Calculated properties

r²SCAN+D3(BJ)-ATM predicts that a nanosheet of niobium diselenide (#194) (4 layers) has a work function of 5.74 eV. When NbSe2 (P63/mmc) is measured, the work function is 5.9 eV. r2SCAN gives the (100) surface of Ni2B (I4/mcm) (5.0 Å film) a surface energy of 2.86 J/m2. LDA gives theta-alumina(001) surface (10.9 Å film) an ionization energy of 6.98 eV. r²SCAN+rVV10 predicts that tungsten digermanide (#139) (remark: doubtful: it includes the strain energy of another functional's geometry) has a formation energy of 0.10 eV/atom. PBEsol gives Ga2AlAs2Sb(11-20) surface (#156) (8.4 Å film) (remark: doubtful: it includes the strain energy of another functional's geometry) a surface energy of 0.61 J/m2. PBEsol predicts that Ge4Si3C (R3m) has a lattice constant a of 3.753 Å and a lattice constant c of 37.34 Å. RPBE predicts that tetragonal tin monophosphide(100) surface (5.7 Å film) has a work function of 4.65 eV. HSE06+D3(BJ)-ATM predicts that neutral Mg_i in MgZnO2 (#156) (under +2% of biaxial strain in the (0001) plane, 36-atom cell) has a calculated widest gap near the Fermi level of 2.274 eV and a calculated gap between filled and empty levels of 1.459 eV. As measured, Mg0.5Zn0.5O (alloy) has a band gap of 4.5 eV (film, metastable solid solution). HSE06@PBE gives In2AlP3(100) surface (#119) (4.1 Å film) an ionization energy of 5.91 eV. LDA gives MgCuO2(001) surface (#141) (6.8 Å film) a work function of 4.81 eV. r2SCAN gives neutral V_Al in alpha-sodium aluminate (52-atom cell) a net spin moment of the cell of 3 μB and a largest spin moment on one atom of 0.382 μB. WC predicts that LuScSbBi (#160) has a volume of 26.8 Å³/atom. PBEsol predicts that neutral V_Rh in hexagonal rhodium monoboride (32-atom cell) has a mean outward shift of the defect site's first shell of neighbours of 0.020 Å and a largest shift of a host atom of 0.067 Å. Stillinger-Weber (force field) gives Zn4S2SeTe (#8) a shear modulus (Hill average) of 34.73 GPa and a Young's modulus (Hill average) of 91.66 GPa. MS2 gives the (11-20) surface of CuPt-ordered GaAlAs2 (R3m) (6.1 Å film) an ionization energy of 5.41 eV. PBE+D3 gives zincblende gallium phosphide a volume of 20.8 Å³/atom. In experiments on GaP (F-43m), the volume is 20.24 Å³/atom (diffraction). LDA gives a film, in (0001) orientation, of technetium (about 9 Å thick, with Fe for the outermost Tc) a density of states within about 0.2 eV of the Fermi level of 1.934 states/eV per atom, a spin polarisation near the Fermi level of -58.67 % and a largest spin moment on one atom of 2.740 μB. PET-OMat-S+D3(BJ) (machine-learned potential) gives Bi3SbSeTe5 (#6) a formation energy of -0.21 eV/atom. PBE+D3(BJ) predicts that HfZrAs2Br2 (#10) has a formation energy of -0.92 eV/atom. r2SCAN gives Zn2SeS(11-20) surface (#156) (9.7 Å film) a calculated smallest direct gap of 2.727 eV. MACE-MPA-0 (machine-learned potential) predicts that Fe3CoPdNi(010) surface (#38) (7.4 Å film) has a surface energy of 2.05 J/m2. PBE gives NaYAgIn (#99) a volume of 25.4 Å³/atom. PBEsol gives Rb2CaZnF6 (#123) a calculated widest gap near the Fermi level of 4.675 eV and a calculated gap between filled and empty levels of 4.675 eV. MACE-MPA-0 (machine-learned potential) predicts that neutral V_Zn in ZnCd3S4 (#215) (32-atom cell, from the pure elements) has a formation energy of 2.83 eV. r2SCAN gives a sheet of CuI (P3m1) (2 layers) a mean electron effective mass of 0.35 m_e. HSEsol gives the (001) surface of MgO (Pm-3n) (9.4 Å film) an ionization energy of 5.19 eV. When MgO (Fm-3m) is measured, the ionisation energy is 9.1 eV (UPS). PBEsol predicts that Al substituting for Sn in SnGe9 (R3m) (1 in 4) has a lattice constant a of 4.050 Å, a lattice constant c of 50.05 Å, a mean distance from the doped site to its 4 nearest neighbours of 2.452 Å and a change in volume per atom of -1.302 %. r²SCAN+rVV10 gives Ge4SOSeTe (#6) a mean distance from S to its 3 nearest neighbours of 2.428 Å and a mean distance from O to its 3 nearest neighbours of 2.018 Å. PW91 gives a sheet of PbSe (Cmcm) (1 layer) an electron affinity of 3.24 eV. Experimentally, PbSe (Fm-3m) has an electron affinity of 4.2 eV. PBE gives the (100) surface of Cu3In2AlO6 (C2/m) (21.4 Å film) an electron affinity of 5.48 eV. r2SCAN predicts that AgCuAl (#44) has a formation energy of -0.09 eV/atom. PBEsol gives Ag4AlGa3Se4Te4 (#5) a calculated band gap of 0.40 eV.